Simulation summary

- Ru1 V2 [I4/mmm, #139]: PBEsol V/N 13.0 Å³/atom
- InGa2AlAs4 [I-42m]: r2SCAN+SOC V/N 24.1 Å³/atom
- B1 C1 Co4 Sc2 Si2 [Amm2, #38]: r2SCAN V/N 11.3 Å³/atom
- thortveitite-type Co₂As₂O₇, under 10 GPa: SevenNet-0 (machine-learned potential) V/N 11.2 Å³/atom [experimental value: Co2As2O7 (P-1) at ambient pressure: volume = 11.81 Å³/atom (295 K, diffraction)]
- Li1 N1 O2 [Imm2, #44]: HSE06 V/N 10.3 Å³/atom
- Mo3 Nb1 Ti1 [R3m, #160]: LAK V/N 16.9 Å³/atom
- CsNO2 [Imm2]: HSE06 V/N 26.1 Å³/atom
- Cs2 F6 Ga1 Na1 [Fm-3m, #225]: PBEsol V/N 16.2 Å³/atom
- Cl3 H3 S2 Se1 Zr3 [Cm, #8]: r2SCAN+D3(BJ) V/N 17.3 Å³/atom
- Fe1 Nb5 [P4/mmm, #123]: PBEsol V/N 16.3 Å³/atom
- Au1 Ba2 P1 [Fm-3m, #225]: PBEsol V/N 29.1 Å³/atom
- Ac1 Ag1 Pb2 Se4 [I4/mmm, #139]: r2SCAN V/N 29.1 Å³/atom